DFT results

r2SCAN+D4 gives BiTeBr (P21/m) a calculated band gap of 1.3 eV. In experiments on BiTeBr (polar trigonal layered, P3m1), the band gap is 0.6 eV (optical spectroscopy).

HSE06 predicts that orthorhombic Pb2OBrCl (Cmme) has a calculated band gap of 3.0 eV.

HSE06 predicts that LiSrAs (P-62m) has a calculated band gap of 1.9 eV.

HSEsol predicts that monoclinic Sc2BrCl2 (C2/m) has a calculated band gap of 1.1 eV.

HSE06 gives Cs4IO(IO3)3 (P1) a calculated band gap of 3.2 eV.

r2SCAN+U gives Fe2CrF6 (P2) a calculated band gap of 1.9 eV.

HSE06 gives NaLiSr2F6 (P21/c) a calculated band gap of 9.4 eV.

HSE06 predicts that monoclinic Ga3PSe3 (Pc) has a calculated band gap of 1.9 eV.